First-principles data

Calculations on AlB2P2As (I-4m2, tetragonal) ((001) plane strained biaxially by -1%) with SevenNet-l3i5 (machine-learned potential) yield a cell volume per atom of 14.6 Å^3/atom.
Calculations on V2Zr4C3 (P31m, trigonal) with optB88-vdW yield a cell volume per atom of 14.9 Å^3/atom.
Calculations on NbIrCuAl (F-43m) with HSE06 hybrid DFT yield a cell volume per atom of 14.5 Å^3/atom.
Calculations on GaLiGe (F-43m, cubic) with HSE06 hybrid DFT yield a cell volume per atom of 17.7 Å^3/atom. In the lab, GaLiGe (P63mc) shows a volume of 17.07 Å³/atom (diffraction).